Relaxed structures from a DFT study of Y on Sb's site in Sb2S3 (Pnma)

They can include metastable forms and reference structures, such as a clean host or a free molecule. Learned potentials proposed many of the starting structures, and made any amorphous part.

A periodic cell (S72Sb47Y, charge -2), relaxed in r2SCAN+rVV10:
120
Lattice="0 11.4668 -11.2231 0 -11.4668 -11.2231 -11.522 0 -11.2231" pbc="T T T"
S -11.394 -0.55 -29.784
Sb -11.513 3.19 -29.632
Sb -9.479 -1.239 -28.097
Sb -11.494 -4.565 -27.214
S -7.688 1.443 -26.97
S -11.517 1.456 -26.995
S -11.519 -2.282 -26.264
S -7.737 -2.396 -26.071
Sb -9.596 2.528 -25.685
S -9.521 6.264 -25.494
S -9.716 -5.266 -25.401
S -9.619 0.5 -24.191
S -5.799 0.503 -24.19
Sb -9.585 -3.184 -24.013
Sb -5.756 -3.211 -23.948
S -7.712 3.426 -23.44
S -7.734 -4.274 -22.673
S -11.417 7.18 -22.693
S -7.611 7.246 -22.748
Sb -3.877 1.126 -22.481
Sb -7.739 1.191 -22.417
Sb -9.668 -6.995 -21.784
Sb -9.657 4.548 -21.703
Sb -5.748 4.593 -21.572
S -9.884 10.231 -21.611
S -1.848 -1.359 -21.356
S -9.619 -1.417 -21.349
S -5.787 -1.447 -21.298
S -9.62 -9.235 -20.711
S -1.924 2.246 -20.663
S -9.611 2.308 -20.657
S -5.788 2.309 -20.642
Sb -7.241 8.604 -20.375
Sb -11.453 8.947 -20.248
Sb -7.72 -2.538 -20.062
S -11.517 -6.293 -19.97
Sb -3.873 -2.476 -19.972
S -7.693 -6.3 -19.924
S -3.863 -6.263 -19.913
S -3.852 5.224 -19.913
S -7.69 5.251 -19.906
S -7.756 -0.491 -18.575
S -3.784 -0.426 -18.562
S -7.532 10.761 -18.56
Sb -7.674 -8.296 -18.388
Sb -7.717 3.21 -18.404
Sb -3.862 3.219 -18.401
S -5.718 -3.342 -17.929
S -9.636 -3.457 -17.786
S -1.885 -3.419 -17.799
S -9.537 7.914 -17.702
S -5.761 7.893 -17.471
S -1.899 4.301 -17.15
S -9.585 -7.176 -17.146
S -5.765 -7.191 -17.115
S -1.951 -7.168 -17.124
S -9.655 4.304 -17.142
S -5.784 4.293 -17.11
Sb -9.688 -1.169 -16.864
Sb -1.816 -1.169 -16.813
Sb -5.753 -1.128 -16.846
Sb -5.746 10.299 -16.823
Sb -7.766 -4.551 -16.043
Sb -3.757 -4.541 -16.008
Sb -7.684 6.84 -15.917
Sb -3.896 6.813 -15.901
S -3.854 -10.013 -15.751
S -7.708 1.493 -15.79
S -3.832 1.489 -15.77
S -7.652 -2.264 -15.115
S -3.857 -2.238 -15.1
S -3.791 9.044 -14.838
Sb -5.773 -8.93 -14.48
Sb -9.645 2.524 -14.498
Sb -5.774 2.595 -14.538
Sb -1.906 2.577 -14.518
Sb -1.933 -8.988 -14.429
S -5.751 -5.199 -14.319
S -1.986 -5.169 -14.245
S -1.824 6.178 -14.182
S -5.781 6.164 -14.118
S -9.634 0.519 -12.997
S -1.917 0.549 -13.008
S -5.774 0.559 -13.045
S -1.969 -11.019 -12.943
Sb -5.763 -3.127 -12.935
Sb -9.64 -3.122 -12.772
Sb -1.937 8.272 -12.823
Sb -1.906 -3.061 -12.648
S -7.708 3.438 -12.256
S -3.848 -8.076 -12.223
S -0.018 -8.082 -12.15
S -3.85 3.468 -12.249
S -0.008 3.45 -12.204
S -0.092 -4.294 -11.454
S -3.923 -4.242 -11.508
S -3.789 7.221 -11.44
Sb -7.747 1.149 -11.323
Sb -0.093 1.126 -11.228
Sb -3.905 1.217 -11.244
Y -0.05 -10.61 -10.963
Sb -1.811 -7.005 -10.569
Sb -1.954 4.562 -10.487
Sb -5.803 4.587 -10.404
S -1.764 -1.373 -10.336
S -5.746 -1.263 -10.347
S -5.761 2.292 -9.501
S -1.957 2.292 -9.496
Sb -4.275 -2.865 -9.147
Sb -0.069 -2.564 -9.063
S -0.033 5.207 -8.717
S -0.121 -0.57 -7.36
S -3.956 -0.708 -7.342
Sb -3.857 3.179 -7.151
Sb -0.039 3.206 -7.175
S -1.994 -3.573 -6.474
Sb -2.003 -1.24 -5.674
Sb -0.088 -4.574 -4.818
S -0.029 1.416 -4.536
S -0.007 -2.322 -3.808

A periodic cell (S72Sb47Y, charge -1, atomic moments summing to 0.5 μB), relaxed in r2SCAN+rVV10:
120
Lattice="0 11.4668 -11.2231 0 -11.4668 -11.2231 -11.522 0 -11.2231" pbc="T T T"
S -11.48 -0.534 -29.858
Sb -11.519 3.194 -29.662
Sb -9.537 -1.199 -28.13
Sb -11.479 -4.557 -27.331
S -11.52 1.44 -27.023
S -7.692 1.424 -27.015
S -11.502 -2.292 -26.336
S -7.682 -2.312 -26.294
Sb -9.6 2.53 -25.744
S -9.56 6.25 -25.55
S -9.62 -5.217 -25.536
S -9.617 0.512 -24.219
S -5.795 0.509 -24.242
Sb -9.598 -3.198 -24.024
Sb -5.757 -3.211 -24.017
S -7.698 3.443 -23.472
S -11.476 7.148 -22.767
S -7.669 7.241 -22.75
S -7.696 -4.294 -22.747
Sb -3.869 1.134 -22.533
Sb -7.7 1.2 -22.465
Sb -9.684 -6.998 -21.816
Sb -9.598 4.568 -21.707
S -9.991 10.208 -21.698
Sb -5.735 4.592 -21.633
S -9.615 -1.438 -21.374
S -5.784 -1.439 -21.374
S -1.924 -1.387 -21.429
S -9.627 -9.235 -20.74
S -1.932 2.247 -20.714
S -9.604 2.305 -20.708
S -5.776 2.308 -20.699
Sb -7.479 8.847 -20.203
Sb -11.517 -2.552 -20.126
Sb -7.694 -2.543 -20.104
Sb -3.877 -2.481 -20.073
S -7.695 -6.281 -19.958
S -3.84 5.21 -19.953
S -3.85 -6.242 -19.933
S -7.68 5.238 -19.933
S -7.696 -0.509 -18.599
S -3.817 -0.464 -18.597
S -7.591 10.869 -18.616
Sb -7.68 -8.282 -18.448
Sb -7.688 3.202 -18.423
Sb -3.846 3.213 -18.442
S -5.727 -3.394 -17.901
S -9.6 -3.438 -17.838
S -1.911 -3.432 -17.839
S -9.564 7.984 -17.838
S -5.711 7.968 -17.736
S -9.603 -7.178 -17.177
S -5.768 -7.201 -17.151
S -9.615 4.302 -17.162
S -1.905 4.298 -17.176
S -1.925 -7.172 -17.148
S -5.766 4.288 -17.142
Sb -5.754 -1.157 -16.854
Sb -9.603 -1.175 -16.847
Sb -1.865 -1.169 -16.85
Sb -5.736 10.274 -16.829
Sb -7.693 -4.573 -16.055
Sb -3.8 -4.548 -16.101
Sb -7.678 6.89 -16.069
Sb -3.874 6.873 -16.058
S -3.848 -10.018 -15.8
S -3.832 1.447 -15.788
S -7.683 1.473 -15.806
S -11.51 -2.315 -15.079
S -7.653 -2.288 -15.117
S -3.83 -2.282 -15.11
S -3.797 9.117 -15.007
Sb -1.921 -8.993 -14.468
Sb -5.772 -8.929 -14.546
Sb -9.61 2.525 -14.5
Sb -5.754 2.55 -14.54
Sb -1.914 2.535 -14.52
S -5.753 -5.212 -14.332
S -1.924 -5.208 -14.344
S -5.769 6.224 -14.288
S -1.869 6.202 -14.294
S -1.962 -11.024 -12.992
S -9.606 0.516 -13.013
S -5.755 0.519 -13.027
S -1.912 0.517 -13.002
Sb -5.748 -3.184 -12.834
Sb -1.915 -3.195 -12.826
Sb -9.628 -3.148 -12.793
Sb -1.923 8.246 -12.849
S -3.849 -8.058 -12.262
S -7.686 3.41 -12.253
S -3.833 3.448 -12.255
S -0.011 -8.058 -12.211
S -0.002 3.446 -12.232
S -3.832 -4.284 -11.552
S -0.013 -4.278 -11.528
S -3.826 7.19 -11.528
Sb -7.726 1.125 -11.319
Sb -3.864 1.2 -11.255
Sb -0.011 1.176 -11.255
Y -0.055 -10.568 -11.023
Sb -1.835 -6.999 -10.6
Sb -1.94 4.568 -10.48
Sb -5.798 4.571 -10.424
S -5.672 -1.409 -10.205
S -1.897 -1.429 -10.166
S -5.757 2.292 -9.485
S -1.931 2.304 -9.492
Sb -3.811 -2.55 -8.965
Sb -0.006 8.954 -9.037
S -0.002 -6.288 -8.783
S -0.006 5.22 -8.73
S -3.833 -0.56 -7.362
S -0.017 -0.536 -7.363
Sb -3.84 3.189 -7.196
Sb -0.011 3.214 -7.201
S -1.926 -3.474 -6.58
Sb -1.914 -1.203 -5.612
Sb -0.013 -4.587 -4.838
S 0 1.421 -4.55

A periodic cell (S36Sb23Y, charge -2), relaxed in r2SCAN+rVV10:
60
Lattice="0 0 -11.2231 0 -11.4668 0 -11.522 0 0" pbc="T T T"
Y -0.169 -10.48 -11.109
S -10.077 -1.074 -10.736
Sb -1.986 -6.959 -10.623
Sb -9.77 -6.941 -10.645
Sb -5.842 -6.894 -10.477
S -2.041 -1.296 -10.345
S -5.84 -1.473 -10.105
S -9.719 -9.195 -9.575
S -2.018 -9.193 -9.528
S -5.853 -9.137 -9.478
Sb -10.902 -2.664 -9.095
Sb -3.82 -2.46 -9.061
S -0.072 -6.253 -8.83
S -7.795 -6.228 -8.8
S -3.907 -6.231 -8.775
Sb -7.824 -2.899 -8.653
S -7.683 -0.686 -7.408
S -11.291 -0.645 -7.38
S -3.735 -0.519 -7.356
Sb -7.728 -8.21 -7.249
Sb -3.904 -8.224 -7.242
Sb -0.046 -8.211 -7.223
S -5.615 -3.513 -6.483
S -1.814 -3.537 -6.508
S -9.424 -3.525 -6.365
S -9.657 -7.091 -5.995
S -5.809 -7.113 -5.974
S -1.951 -7.108 -5.977
Sb -1.748 -1.233 -5.684
Sb -9.469 -1.16 -5.6
Sb -5.596 -1.224 -5.626
Sb -11.504 -4.587 -4.708
Sb -7.543 -4.583 -4.676
Sb -3.727 -4.533 -4.748
S -7.765 -9.933 -4.648
S -3.919 -9.949 -4.626
S -0.081 -9.95 -4.592
S -11.448 -2.286 -3.802
S -3.736 -2.233 -3.808
S -7.515 -2.307 -3.709
Sb -5.839 -8.901 -3.342
Sb -2.007 -8.899 -3.281
Sb -9.681 -8.836 -3.336
S -9.506 -5.225 -3.001
S -1.842 -5.155 -2.961
S -5.615 -5.171 -2.915
S -5.859 -10.958 -1.873
S -9.68 -10.85 -1.875
S -2.065 -10.958 -1.842
Sb -9.521 -3.095 -1.63
Sb -5.688 -3.079 -1.463
Sb -1.836 -3.034 -1.428
S -7.745 -8.015 -1.08
S -3.933 -8.044 -1.072
S -0.096 -7.983 -1.067
S -11.35 -4.241 -0.257
S -7.641 -4.153 -0.242
S -3.709 -4.222 -0.214
Sb -3.957 -10.367 -0.114
Sb -7.853 -10.3 -0.116

A periodic cell (S36Sb23Y, charge -2), relaxed in r2SCAN+rVV10 with forces of up to 0.11 eV/Å left:
60
Lattice="0 0 -11.2231 0 -11.4668 0 -11.522 0 0" pbc="T T T"
Y -0.012 -10.553 -10.974
Sb -1.878 -7.034 -10.56
Sb -9.695 -6.885 -10.54
Sb -5.748 -6.909 -10.383
S -9.875 -1.254 -10.426
S -1.878 -1.457 -10.278
S -5.737 -1.489 -10.131
S -9.6 -9.227 -9.465
S -5.77 -9.179 -9.439
S -1.919 -9.249 -9.442
Sb -11.388 -2.72 -9.137
Sb -3.808 -2.523 -8.872
S -11.511 -6.314 -8.736
S -3.838 -6.292 -8.691
S -7.674 -6.215 -8.704
Sb -7.635 -2.581 -8.749
S -11.481 -0.57 -7.452
S -7.808 -0.46 -7.504
S -3.779 -0.451 -7.462
Sb -11.485 -8.298 -7.16
Sb -3.835 -8.289 -7.163
Sb -7.67 -8.226 -7.196
S -5.856 -3.325 -6.902
S -1.863 -3.444 -6.646
S -9.555 -3.459 -6.533
S -9.589 -7.152 -5.912
S -5.735 -7.188 -5.886
S -1.879 -7.181 -5.926
Sb -9.633 -1.131 -5.674
Sb -5.742 -1.125 -5.706
Sb -1.859 -1.143 -5.727
Sb -3.871 -4.564 -4.857
Sb -0.088 -4.465 -4.817
Sb -7.744 -4.499 -4.723
S -3.831 -10.02 -4.551
S -7.702 -10 -4.546
S -0.004 -10.023 -4.531
S -3.951 -2.201 -4.135
S -7.585 -2.207 -3.885
S -0.017 -2.19 -3.905
Sb -5.772 -8.93 -3.295
Sb -1.914 -8.952 -3.227
Sb -9.615 -8.927 -3.218
S -9.587 -5.166 -3.065
S -2.062 -5.03 -3.125
S -5.638 -5.139 -3.04
S -5.76 -10.985 -1.802
S -1.931 -10.984 -1.745
S -9.609 -10.948 -1.748
Sb -5.487 -3.116 -1.454
Sb -2.211 -2.943 -1.461
Sb -9.509 -3.161 -1.427
S -7.666 -8.055 -1.043
S -3.83 -8.082 -1.006
S -11.521 -8.04 -0.951
S -7.573 -4.235 -0.291
Sb -3.889 -10.391 -0.098
S -3.793 -4.391 -0.115
Sb -7.756 -10.277 -0.003
S -11.149 -4.383 -0.047

A periodic cell (S36Sb23Y, charge -2), relaxed in r2SCAN+rVV10 with forces of up to 0.10 eV/Å left:
60
Lattice="0 0 -11.2231 0 -11.4668 0 -11.522 0 0" pbc="T T T"
Sb -3.759 -10.249 -11.194
Y -11.516 -10.575 -10.904
Sb -9.665 -7.015 -10.568
Sb -1.852 -6.804 -10.529
Sb -5.744 -6.888 -10.347
S -9.739 -1.371 -10.264
S -1.797 -1.341 -10.311
S -5.832 -1.458 -10.176
S -1.897 -9.182 -9.451
S -9.586 -9.221 -9.427
S -5.743 -9.168 -9.413
Sb -0.037 -2.634 -9.041
Sb -3.864 -2.541 -8.897
Sb -7.689 -2.497 -8.772
S -11.506 -6.258 -8.718
S -7.666 -6.264 -8.672
S -3.813 -6.26 -8.661
S -0.062 -0.524 -7.513
S -7.769 -0.371 -7.498
S -3.76 -0.429 -7.527
Sb -7.65 -8.255 -7.153
Sb -3.794 -8.286 -7.172
Sb -11.503 -8.245 -7.159
S -5.744 -3.256 -6.967
S -9.672 -3.375 -6.715
S -1.933 -3.423 -6.605
S -9.581 -7.159 -5.89
S -5.708 -7.21 -5.867
S -1.883 -7.165 -5.894
Sb -5.774 -1.046 -5.766
Sb -9.675 -1.086 -5.731
Sb -1.953 -1.116 -5.69
Sb -7.678 -4.528 -4.877
Sb -0.011 -4.415 -4.864
Sb -3.863 -4.479 -4.712
S -7.688 -10.027 -4.525
S -3.825 -10.02 -4.511
S -0.01 -10.034 -4.504
S -7.621 -2.138 -4.231
S -3.949 -2.133 -4.005
S -11.515 -2.156 -3.935
Sb -5.769 -8.926 -3.287
Sb -9.63 -8.969 -3.176
Sb -1.91 -8.953 -3.18
S -1.985 -5.141 -3.131
S -9.44 -5.015 -3.146
S -5.877 -5.041 -3.079
S -5.743 -10.954 -1.754
S -9.587 -10.996 -1.703
S -1.904 -10.97 -1.694
Sb -9.183 -2.972 -1.49
Sb -6.181 -2.979 -1.386
Sb -1.951 -3.208 -1.33
S -7.671 -8.061 -0.988
S -3.82 -8.019 -1.006
S -11.493 -8.082 -0.933
S -0.11 -4.375 -0.221
S -7.723 -4.429 -0.064
S -3.697 -4.358 -0.093
Sb -7.638 -10.343 -0.046

A periodic cell (S36Sb23Y, charge +2), relaxed in HSE06:
60
Lattice="0 0 -11.2231 0 -11.4668 0 -11.522 0 0" pbc="T T T"
Sb -3.812 -10.184 -11.018
Y -11.428 -10.826 -10.576
Sb -5.775 -6.946 -10.551
Sb -1.962 -6.971 -10.433
S -9.691 -1.512 -10.257
S -1.792 -1.453 -10.28
Sb -9.619 -6.988 -10.237
S -5.771 -1.48 -10.189
S -1.939 -9.204 -9.353
S -5.727 -9.13 -9.412
S -9.609 -9.25 -9.32
Sb -0.01 -2.619 -8.91
Sb -7.635 -2.503 -8.852
Sb -3.878 -2.48 -8.844
S -7.789 -6.306 -8.72
S -3.776 -6.261 -8.733
S -0.005 -6.292 -8.614
S -11.509 -0.538 -7.537
S -3.806 -0.445 -7.458
S -7.722 -0.468 -7.444
Sb -3.956 -8.283 -7.292
Sb -11.424 -8.294 -7.144
Sb -7.698 -8.283 -7.062
S -5.735 -3.296 -6.84
S -9.6 -3.386 -6.674
S -1.904 -3.384 -6.698
S -5.782 -7.118 -5.987
S -1.928 -7.223 -5.925
S -9.587 -7.198 -5.843
Sb -1.935 -1.15 -5.698
Sb -9.574 -1.149 -5.691
Sb -5.768 -1.11 -5.713
Sb -11.486 -4.475 -4.96
Sb -7.677 -4.52 -4.871
Sb -3.812 -4.505 -4.871
S -3.889 -10.057 -4.573
S -7.749 -9.969 -4.485
S -0.081 -10.029 -4.515
S -11.518 -2.258 -3.956
S -7.646 -2.222 -4.015
S -3.858 -2.211 -4.019
Sb -2.01 -8.643 -3.786
Sb -5.81 -8.965 -3.259
S -9.549 -5.153 -3.226
S -5.739 -5.123 -3.181
S -1.941 -5.146 -3.225
Sb -9.73 -9.044 -3.085
S -5.713 -10.934 -1.735
S -9.582 -11.05 -1.623
Sb -9.578 -3.202 -1.628
Sb -5.733 -3.194 -1.554
Sb -1.886 -3.212 -1.611
S -1.56 -10.352 -1.417
S -0.411 -8.665 -1.055
S -7.66 -8.085 -0.94
S -3.864 -7.974 -0.864
S -11.493 -4.36 -0.465
S -7.66 -4.303 -0.381
S -3.795 -4.299 -0.364
Sb -7.631 -10.397 -0.119

A periodic cell (S36Sb23Y), relaxed in HSE06:
60
Lattice="0 0 -11.2231 0 -11.4668 0 -11.522 0 0" pbc="T T T"
Y -0.007 -10.587 -10.943
Sb -9.683 -7.037 -10.596
Sb -1.841 -7.039 -10.581
Sb -5.753 -6.903 -10.361
S -9.746 -1.366 -10.216
S -1.812 -1.379 -10.215
S -5.782 -1.462 -10.127
S -9.608 -9.226 -9.475
S -5.764 -9.164 -9.459
S -1.91 -9.226 -9.467
Sb -0.015 -2.522 -8.912
S -11.518 -6.293 -8.8
Sb -7.677 -2.456 -8.819
Sb -3.885 -2.461 -8.806
S -3.837 -6.266 -8.738
S -7.676 -6.249 -8.748
S -7.744 -0.452 -7.381
S -3.804 -0.454 -7.38
S -0.009 -0.543 -7.377
Sb -11.505 -8.193 -7.183
Sb -7.661 -8.189 -7.205
Sb -3.837 -8.208 -7.188
S -5.77 -3.298 -6.818
S -9.604 -3.392 -6.604
S -1.92 -3.39 -6.612
S -5.743 -7.18 -5.89
S -9.593 -7.133 -5.93
S -1.899 -7.139 -5.933
Sb -5.779 -1.121 -5.664
Sb -9.627 -1.14 -5.616
Sb -1.927 -1.145 -5.614
Sb -11.513 -4.51 -4.936
Sb -7.7 -4.537 -4.841
Sb -3.806 -4.544 -4.836
S -0.016 -10.067 -4.525
S -7.699 -10.027 -4.535
S -3.846 -10.029 -4.536
S -3.89 -2.26 -3.957
S -7.64 -2.259 -3.949
S -0.004 -2.283 -3.913
Sb -5.777 -8.975 -3.289
Sb -9.627 -9.045 -3.204
Sb -1.926 -9.046 -3.21
S -9.563 -5.148 -3.174
S -1.945 -5.15 -3.173
S -5.753 -5.151 -3.132
S -5.763 -10.96 -1.756
S -9.606 -11.016 -1.694
S -1.93 -11.014 -1.695
Sb -9.577 -3.172 -1.601
Sb -5.745 -3.191 -1.57
Sb -1.914 -3.173 -1.598
S -7.701 -8.093 -1.02
S -3.827 -8.09 -1.012
S -11.52 -8.118 -0.932
S -11.504 -4.286 -0.408
S -7.678 -4.255 -0.344
S -3.807 -4.256 -0.344
Sb -7.691 -10.318 -0.035
Sb -3.851 -10.321 -0.042

A periodic cell (S36Sb23Y, charge -1, net moment 1 μB), relaxed in HSE06:
60
Lattice="0 0 -11.2231 0 -11.4668 0 -11.522 0 0" pbc="T T T"
Y -0.056 -10.552 -10.983
Sb -9.697 -7.015 -10.594
Sb -1.837 -7.02 -10.586
S -10.052 -1.232 -10.418
Sb -5.757 -6.88 -10.34
S -5.714 -1.37 -10.192
S -1.944 -1.391 -10.159
S -9.628 -9.223 -9.495
S -5.777 -9.155 -9.465
S -1.929 -9.211 -9.471
Sb -0.03 -2.506 -9
Sb -7.485 -2.579 -8.93
Sb -3.892 -2.45 -8.903
S -0.001 -6.311 -8.785
S -7.678 -6.253 -8.727
S -3.849 -6.268 -8.714
S -11.517 -0.576 -7.357
S -7.581 -0.617 -7.342
S -3.861 -0.53 -7.317
Sb -11.511 -8.23 -7.187
Sb -7.663 -8.21 -7.209
Sb -3.842 -8.225 -7.189
S -9.547 -3.473 -6.596
S -1.927 -3.451 -6.57
S -5.681 -3.465 -6.477
S -9.599 -7.159 -5.942
S -5.748 -7.185 -5.892
S -1.895 -7.167 -5.937
Sb -9.557 -1.219 -5.666
Sb -5.745 -1.191 -5.566
Sb -1.874 -1.213 -5.602
Sb -11.482 -4.557 -4.848
Sb -7.672 -4.553 -4.816
Sb -3.824 -4.551 -4.835
S -0.017 -10.062 -4.522
S -7.699 -10.005 -4.542
S -3.855 -10.005 -4.536
S -11.493 -2.289 -3.914
S -7.677 -2.307 -3.847
S -3.778 -2.336 -3.788
Sb -5.782 -8.943 -3.294
Sb -9.621 -8.995 -3.24
Sb -1.93 -9.031 -3.223
S -9.594 -5.165 -3.096
S -5.748 -5.197 -3.077
S -1.844 -5.204 -3.091
S -5.781 -10.935 -1.769
S -9.62 -10.958 -1.731
S -1.965 -11.008 -1.714
Sb -9.612 -3.167 -1.553
Sb -5.726 -3.195 -1.612
Sb -1.886 -3.225 -1.61
S -7.709 -8.07 -1.022
S -3.836 -8.061 -1.02
S -0.007 -8.06 -0.943
S -11.482 -4.297 -0.281
S -7.675 -4.208 -0.312
S -3.802 -4.242 -0.323
Sb -7.739 -10.303 -0.052
Sb -3.887 -10.297 -0.06

A periodic cell (S36Sb23Y, charge -2), relaxed in HSE06:
60
Lattice="0 0 -11.2231 0 -11.4668 0 -11.522 0 0" pbc="T T T"
Y -0.007 -10.631 -10.994
Sb -9.703 -6.995 -10.634
Sb -1.819 -6.992 -10.611
Sb -5.747 -6.86 -10.373
S -5.759 -1.227 -10.355
S -9.805 -1.187 -10.317
S -1.744 -1.193 -10.26
S -9.606 -9.189 -9.521
S -1.912 -9.192 -9.513
S -5.764 -9.129 -9.49
Sb -7.238 -2.766 -9.12
Sb -4.3 -2.747 -9.055
Sb -11.514 -2.421 -9.121
S -11.514 -6.296 -8.806
S -7.672 -6.236 -8.754
S -3.833 -6.263 -8.739
S -7.569 -0.725 -7.318
S -3.993 -0.725 -7.307
S -11.499 -0.57 -7.303
Sb -11.502 -8.223 -7.217
Sb -7.659 -8.197 -7.228
Sb -3.833 -8.228 -7.212
S -9.571 -3.548 -6.471
S -1.922 -3.539 -6.51
S -5.774 -3.547 -6.257
S -1.887 -7.156 -5.972
S -9.598 -7.142 -5.968
S -5.736 -7.167 -5.932
Sb -1.97 -1.272 -5.66
Sb -9.574 -1.244 -5.691
Sb -5.786 -1.184 -5.573
Sb -0.003 -4.548 -4.775
Sb -7.706 -4.595 -4.72
Sb -3.826 -4.595 -4.724
S -7.702 -9.954 -4.569
S -3.847 -9.967 -4.57
S -0.017 -10.021 -4.544
S -0.007 -2.299 -3.821
S -7.736 -2.385 -3.684
S -3.767 -2.358 -3.736
Sb -9.631 -8.963 -3.258
Sb -1.926 -8.97 -3.264
Sb -5.779 -8.906 -3.319
S -9.649 -5.203 -2.952
S -5.731 -5.248 -2.985
S -1.878 -5.204 -2.96
S -9.593 -10.943 -1.772
S -5.763 -10.893 -1.81
S -1.944 -10.948 -1.769
Sb -5.736 -3.16 -1.662
Sb -9.621 -3.136 -1.578
Sb -1.889 -3.16 -1.538
S -7.695 -8.026 -1.055
S -3.827 -8.027 -1.045
S 0 -8.076 -0.949
S -7.622 -4.192 -0.288
S -3.855 -4.211 -0.262
S -11.518 -4.236 -0.212
Sb -7.715 -10.266 -0.087
Sb -3.825 -10.269 -0.09

A periodic cell (S36Sb23Y, charge +2), relaxed in DD-RSH-CAM:
60
Lattice="0 0 -11.2231 0 -11.4668 0 -11.522 0 0" pbc="T T T"
Sb -3.811 -10.187 -11.018
Y -11.427 -10.826 -10.574
Sb -5.774 -6.942 -10.549
Sb -1.959 -6.969 -10.437
S -9.692 -1.512 -10.263
S -1.791 -1.453 -10.286
Sb -9.618 -6.988 -10.24
S -5.773 -1.479 -10.193
S -1.937 -9.205 -9.352
S -5.729 -9.131 -9.41
S -9.609 -9.253 -9.318
Sb -0.01 -2.622 -8.913
Sb -7.636 -2.506 -8.853
Sb -3.878 -2.482 -8.845
S -7.788 -6.302 -8.719
S -3.775 -6.259 -8.733
S -0.004 -6.289 -8.613
S -11.509 -0.537 -7.541
S -3.807 -0.442 -7.459
S -7.722 -0.466 -7.445
Sb -3.954 -8.286 -7.292
Sb -11.425 -8.295 -7.142
Sb -7.697 -8.284 -7.059
S -5.735 -3.298 -6.841
S -9.6 -3.387 -6.676
S -1.904 -3.385 -6.701
S -5.781 -7.114 -5.984
S -1.929 -7.217 -5.926
S -9.587 -7.197 -5.837
Sb -9.575 -1.146 -5.69
Sb -5.768 -1.107 -5.713
Sb -1.935 -1.147 -5.698
Sb -11.486 -4.478 -4.96
Sb -7.676 -4.52 -4.873
Sb -3.812 -4.505 -4.872
S -3.891 -10.061 -4.577
S -7.751 -9.972 -4.487
S -0.083 -10.032 -4.518
S -11.518 -2.257 -3.956
S -7.647 -2.219 -4.014
S -3.858 -2.208 -4.019
Sb -2.012 -8.643 -3.785
Sb -5.81 -8.964 -3.26
S -9.55 -5.156 -3.225
S -5.739 -5.124 -3.179
S -1.94 -5.15 -3.224
Sb -9.732 -9.045 -3.082
S -5.713 -10.937 -1.735
S -9.586 -11.055 -1.619
Sb -9.577 -3.2 -1.627
Sb -5.732 -3.19 -1.551
Sb -1.884 -3.211 -1.61
S -1.555 -10.351 -1.416
S -0.41 -8.666 -1.055
S -7.661 -8.082 -0.942
S -3.863 -7.973 -0.865
S -11.491 -4.364 -0.463
S -7.66 -4.304 -0.377
S -3.793 -4.3 -0.361
Sb -7.632 -10.397 -0.114

A periodic cell (S36Sb23Y), relaxed in DD-RSH-CAM with forces of up to 0.12 eV/Å left:
60
Lattice="0 0 -11.2231 0 -11.4668 0 -11.522 0 0" pbc="T T T"
Y -0.008 -10.584 -10.939
Sb -9.687 -7.033 -10.588
Sb -1.836 -7.034 -10.576
Sb -5.753 -6.9 -10.373
S -9.749 -1.369 -10.218
S -1.811 -1.382 -10.217
S -5.784 -1.459 -10.13
S -9.609 -9.227 -9.472
S -5.763 -9.162 -9.463
S -1.911 -9.225 -9.464
Sb -0.015 -2.528 -8.904
S -11.519 -6.282 -8.795
S -7.686 -6.248 -8.756
Sb -7.683 -2.454 -8.821
Sb -3.881 -2.461 -8.809
S -3.826 -6.267 -8.745
S -0.009 -0.535 -7.385
S -7.743 -0.446 -7.384
S -3.808 -0.45 -7.382
Sb -11.502 -8.192 -7.183
Sb -7.665 -8.19 -7.208
Sb -3.834 -8.21 -7.186
S -5.77 -3.301 -6.81
S -9.604 -3.388 -6.607
S -1.921 -3.386 -6.616
S -5.745 -7.176 -5.893
S -9.592 -7.135 -5.925
S -1.896 -7.142 -5.93
Sb -5.781 -1.111 -5.665
Sb -9.627 -1.132 -5.617
Sb -1.925 -1.136 -5.615
Sb -11.512 -4.518 -4.931
Sb -7.698 -4.538 -4.849
Sb -3.808 -4.548 -4.845
S -0.017 -10.061 -4.532
S -7.704 -10.026 -4.54
S -3.841 -10.028 -4.54
S -3.886 -2.26 -3.958
S -7.646 -2.259 -3.948
S -0.004 -2.282 -3.916
Sb -5.778 -8.977 -3.3
Sb -9.632 -9.047 -3.201
Sb -1.922 -9.046 -3.207
S -9.565 -5.151 -3.171
S -1.942 -5.153 -3.171
S -5.753 -5.149 -3.133
S -5.764 -10.956 -1.755
S -9.615 -11.02 -1.692
S -1.921 -11.017 -1.691
Sb -9.578 -3.172 -1.598
Sb -5.744 -3.19 -1.563
Sb -1.909 -3.175 -1.593
S -7.7 -8.097 -1.018
S -3.83 -8.093 -1.012
S -11.52 -8.129 -0.94
S -11.501 -4.286 -0.397
S -7.68 -4.257 -0.339
S -3.804 -4.26 -0.34
Sb -7.697 -10.329 -0.028
Sb -3.846 -10.33 -0.036
